Formula, Symmetry, Case, Theory, Result, experiment
HfTiSe2Te2, P3m1, -, r²SCAN+D3(BJ), lattice constant a 3.749 Å; lattice constant c 25.79 Å; density 6.766 g/cm³; mean distance to the nearest neighbour 2.694 Å, -
Sn, "Cmcm, no. 63", biaxially strained by +3% in the (001) plane, r2SCAN, lattice constant a 4.780 Å; lattice constant b 13.29 Å; lattice constant c 15.01 Å; density 4.961 g/cm³; mean distance to the nearest neighbour 2.872 Å; shortest distance from Sn to its first shell of neighbours 2.846 Å, "unstrained Sn (phase not stated): density = 7.3 g/cm³ (293 K, higher of two allotrope values)"
C10H22Cl4Se2Sn, "C2/c, no. 15", at 1 GPa, HSE06+D3, lattice constant a 8.991 Å; lattice constant b 11.43 Å; lattice constant c 16.54 Å; density 2.226 g/cm³; mean distance to the nearest neighbour 1.304 Å; shortest distance from Cl to its first shell of neighbours 2.395 Å, "C10H22Cl4Se2Sn (C2/c): a = 9.186, b = 11.811, c = 17.178 Å (single crystal, 120 K, single-crystal X-ray diffraction, on the paper's own axes)"
Co5Pd3, "R3m, no. 160", at 10 GPa, r2SCAN, lattice constant a 2.586 Å; lattice constant c 49.77 Å; density 10.61 g/cm³; mean distance to the nearest neighbour 2.497 Å; shortest distance from Co to its first shell of neighbours 2.411 Å; longest distance from Co to its first shell of neighbours 2.612 Å, -
K6H4ClF, "C2/m, no. 12", -, HSE06, lattice constant a 21.08 Å; lattice constant b 4.064 Å; lattice constant c 7.106 Å; density 1.697 g/cm³; mean distance to the nearest neighbour 2.816 Å; β of the conventional cell 109.5 °, -
C4H8N3O4P, "P1, no. 1", at 1.5 GPa, HSE06+D3, lattice constant a 4.500 Å; lattice constant b 6.171 Å; lattice constant c 6.449 Å; density 1.833 g/cm³; mean distance to the nearest neighbour 1.154 Å; shortest distance from P to its first shell of neighbours 1.389 Å, "C4H8N3O4P (P1): a = 4.562, b = 6.474, c = 6.593 Å (single crystal, 293 K, single-crystal X-ray diffraction, on the paper's own axes)"
Sr2Mg2SiGe, "P2_1/m, no. 11", -, r2SCAN, lattice constant a 8.813 Å; lattice constant b 4.545 Å; lattice constant c 8.813 Å; density 3.456 g/cm³; mean distance to the nearest neighbour 2.977 Å; β of the conventional cell 117.9 °, -
MoAu5, P2/m, -0.8% biaxial strain in the (001) plane, PBEsol, lattice constant a 4.234 Å; lattice constant b 4.006 Å; lattice constant c 6.312 Å; density 17.79 g/cm³; mean distance to the nearest neighbour 2.793 Å; shortest distance from Mo to its first shell of neighbours 2.793 Å, -